Computed values

1. La$_4$GeSb$_2$Se [P2/m]: r2SCAN+rVV10 volume 32.1 Å³ per atom
2. NiIr$_4$ [R$\bar{3}$m]: r²SCAN volume 13.6 Å³ per atom
3. Rb$_2$Np$_2$O$_7$ [Imma]: r²SCAN volume 17.3 Å³ per atom
4. Tl2SnTeSe [P21/m]: r2SCAN+rVV10 volume 32.7 Å³ per atom
5. Sr$_2$La$_2$Cu$_3$FeO$_{10}$ [Pbam]: r2SCAN+U volume 12.6 Å³ per atom
6. Mg$_6$Ag$_2$Zn [Immm]: r²SCAN volume 20.2 Å³ per atom
7. Li$_2$CoP$_4$O$_{12}$ [C2/c]: r2SCAN+U volume 12.7 Å³ per atom
8. Pb$_2$PtO$_4$ [Pbam]: r²SCAN volume 16.5 Å³ per atom [measured: volume 16.30 Å³/atom (diffraction)]
9. HfZrNi [Cm]: r²SCAN volume 18.5 Å³ per atom
10. LaYCrN$_4$ [P2$_1$/m]: r²SCAN volume 14.4 Å³ per atom
11. CsKPaCl$_6$ [P$\bar{3}$1c]: r2SCAN+rVV10 volume 34.6 Å³ per atom
12. TaCuZn$_2$ [P4/mmm]: r²SCAN volume 14.1 Å³ per atom
13. BaIr$_6$Al$_{12}$ [R$\bar{3}$m]: r²SCAN volume 17.2 Å³ per atom
14. BaGa$_4$Sn$_{12}$ [Im$\bar{3}$]: r²SCAN volume 27.7 Å³ per atom
15. In7IrTaO8 [F-43m]: r²SCAN volume 16.3 Å³ per atom
16. BaAg$_3$Si$_2$ [C2/m]: r²SCAN volume 21.5 Å³ per atom
17. CrFeAs [F$\bar{4}$3m]: r²SCAN volume 15.2 Å³ per atom
18. Ba$_2$MgSn$_3$ [Cm]: r²SCAN volume 35.4 Å³ per atom
19. Ba$_2$PuRuO$_6$ [Fm$\bar{3}$m]: r²SCAN volume 14.6 Å³ per atom
20. CsCaPmBr$_6$ [P$\bar{3}$1c]: r2SCAN+rVV10 volume 40.6 Å³ per atom
21. HfFe3B2 [P6/mmm]: r²SCAN volume 10.5 Å³ per atom
22. Na$_3$NiCr$_3$S$_8$ [R$\bar{3}$m]: r²SCAN volume 18.5 Å³ per atom
23. In6SnBi2 [Amm2]: r2SCAN+rVV10 volume 29.0 Å³ per atom
24. Cu4AgSb [F-43m]: r²SCAN volume 14.4 Å³ per atom